DFT results

According to r²SCAN+rVV10, hexagonal MgInBr3 (magnesium indium bromide) in P6_3/mmc, hexagonal has a volume per atom of 29 Å^3/atom. As measured, MgInBr3 (Pnma) has a volume of 28.69 Å³/atom (diffraction).
According to r2SCAN, the Heusler AlZrCo2(331) surface has a γ_surf of 2.4 J/m2.
According to AMSET without the carriers' screening of phonons (r²SCAN's bands fitted to HSE06's, with spin-orbit coupling), rhombohedral Sr2PBr in R-3m, rhombohedral has a hole mobility at 900 K (AMSET) of 0.0 cm² V⁻¹ s⁻¹, a (S²σ)_max for hole doping (AMSET, T = 900 K) of 4.2 μW/(cm K²), a Seebeck coefficient calculated with AMSET at 900 K and a hole concentration of 10¹⁹ cm⁻³ of 680 μV K⁻¹, a maximum p-type thermoelectric figure of merit at 900 K (assumed κL) of 0.36, a hole mobility μh at 900 K along the second-highest-mobility axis (AMSET) of 0.0 cm² V⁻¹ s⁻¹ and a hole POP scattering rate at 900 K (undoped crystal) of 1269.1 per ps.
According to r²SCAN+rVV10, rhombohedral RbCeTe2 (rubidium cerium telluride) in R-3m, rhombohedral has a crystallographic density Dx of 5.02 g/cm3, an energy relative to competing phases of -128 meV atom⁻¹ and an E_coh of 4.21 eV per atom.
At the r2SCAN level, orthorhombic Cs2CeO3 (cesium cerium oxide) in Cmc2_1, orthorhombic shows a crystallographic density Dx of 5.22 g/cm3, an energy relative to competing phases of -37 meV atom⁻¹ and an E_coh of 4.83 eV per atom.
According to r2SCAN, a (11-1)-oriented surface of monoclinic K2WO4 (potassium tungsten oxide) in C2/m, monoclinic has a γ_surf of 0.3 J/m2.
According to r2SCAN, a (021)-oriented surface of orthorhombic SrPt3O6 (strontium platinum oxide) in Cmmm, orthorhombic has a work function Φ of 4.8 eV.
At the r2SCAN level, rhombohedral LaSeI in R-3m, rhombohedral shows an incompressibility of 14 GPa.
According to r2SCAN, antiperovskite AlTi3C (ISPIN = 1) has a G-modulus of 109 GPa and an E-modulus of 267 GPa. In experiments on AlTi3C (Pm-3m), the shear modulus is 83.4 GPa (powder) and the Young's modulus is 208.9 GPa (powder).
At the r2SCAN level, hexagonal Ho3N2Se in P6_3/mmc, hexagonal (remark: 4f moments left out) shows a net magnetization of 0.0 μB/atom.
According to r²SCAN+rVV10, the orthorhombic Ag2SiTe2Se(110) surface in Cmc2_1, orthorhombic has a γ_surf of 0.3 J/m2.
According to r²SCAN+U, monoclinic CoCu2SiO5 in C2/m, monoclinic has a calculated minimum direct band gap of 1.84 eV.
According to Meep, on r²SCAN, AgSn4 in Ccce has an extinction ratio of the wire-grid polarizer at 193 nm of 4.5 dB and a transmittance of the wire-grid polarizer at 193 nm of 26 %.
At the HSE06 level, trigonal ZnHfN2 (zinc hafnium nitride) in P3m1, trigonal shows a calculated minimum direct band gap of 3.69 eV, a calculated band gap in the presence of spin-orbit coupling of 3.31 eV, a crystallographic density Dx of 9.33 g/cm3 and an energy relative to competing phases of -45 meV atom⁻¹.
According to HSE06, triclinic TlSnSe3 (thallium tin selenide) in P-1, triclinic has a calculated minimum direct band gap of 1.60 eV.
At the r2SCAN level, the orthorhombic intermetallic HoNiCu4(001) surface in Cmmm, orthorhombic (ISPIN = 1) shows a γ_surf of 1.7 J/m2.
According to HSE06, tetragonal AlCuGeSe4 in I-4, tetragonal has a calculated minimum direct band gap of 2.09 eV.
According to HSE06, rhombohedral BiMg2FeO6 (bismuth magnesium iron oxide) in R3, rhombohedral (temperature: 300) (remark: without scattering by spins) has a BTE-calculated κ_latt in the direction of easiest heat flow at 300 K (DFT-HSE06) of 8.79 W/m·K, an isotopically pure mean κL at 300 K (HSE06, BTE) of 8.15 W/m·K, a lattice thermal conductivity κa at 300 K (Boltzmann transport, HSE06 hybrid functional) of 7.79 W/m·K, a lattice thermal conductivity along the b axis at 300 K from the Boltzmann transport equation with HSE06 of 7.79 W/m·K and a HSE06 κph(300 K) along the crystallographic c axis from the Peierls–Boltzmann equation of 8.79 W/m·K.
According to r²SCAN+rVV10, the orthorhombic BiTeBr(021) surface in Pmmn, orthorhombic has a γ_surf of 0.0 J/m2.
At the HSE06 level, CsTeF5 in Pnma shows a calculated band gap of 6.4 eV.
At the r²SCAN with the coupling to phonons level, tetragonal intermetallic Ti4Ga5 in I4/mmm, tetragonal shows a Sommerfeld coefficient γ (r2SCAN, SOC-corrected where applicable) of 22.86 mJ/(mol K²).
According to r²SCAN+rVV10, Pt8Au in P-3m1 has a formation enthalpy of 0.0 eV per atom.
According to r²SCAN+rVV10, the corundum-type In2O3(0001) surface in R-3c, rhombohedral has a γ_surf of 1.6 J/m2.
According to PBEsol, CrB-type VB in Cmcm, orthorhombic has a calculated band gap of 0.0 eV. In experiments on VB (Cmcm), the band gap is 0 eV (metallic, no gap).